Computed values

compound & symmetry & case & functional & remark & result & observed \\
\hline
CuSe & - & (110) film, thickness ~8 Å, Te replacing the outermost Se atoms & PBEsol & - & work function 5.04 eV & - \\
InTe & No. 12 & (100) slab, film thickness 11.5 Å & PBEsol & - & calculated electronic band gap 0.00 eV & bulk InTe (I4/mcm): band gap = 0.22 eV (polycrystal, optical absorption) \\
In$_{2}$Ba$_{4}$S$_{5}$Te$_{2}$ & No. 127 & neutral S$_{Te}$ center, 26-atom simulation cell & PBE & - & avg. 1NN radial relaxation around the defect (+ outward, − inward) -0.062 Å; maximum host-atom displacement 0.069 Å & - \\
Ga3AlS6 & R3 & Sn substituting for Ga (site 2 of 3), 1 in 9 & r2SCAN & doubtful: the moment doesn't fit the electron count, so bands are partly filled on this k-mesh & total magnetization of the cell 0.749 μ_B; highest spin moment of any atom 0.165 μ_B & - \\
wurtzite AlN & P63mc & (10-10) surface, 5.4 Å film & HSE06@PBE & - & ionization energy 6.57 eV & AlN (P63mc): ionisation energy = 9.5 eV (air-exposed epitaxial film, unchanged after sputter and anneal, synchrotron ARUPS) \\
ordered BiSbS$_{1.5}$Te$_{1.25}$Se$_{0.25}$ & No. 6 & - & HSE06+D3(BJ) & - & calculated electronic band gap 0.84 eV & - \\
Bi$_{2}$Ni$_{2}$TiMg & No. 160 & (11-20) slab, film thickness 4.3 Å & PBEsol & - & E$_{vac}$ − E$_{CBM}$ 3.90 eV & - \\
CuAu-ordered GaSb$_{0.5}$As$_{0.5}$ & No. 115 & Zn$_{Ga}$ center, site fraction 1/16 & PBE & - & lattice parameter along the a axis 4.222 Å; cell length c 5.989 Å; mean distance between the dopant and its 4 nearest neighbours 2.561 Å; volume change per atom -0.426 % & - \\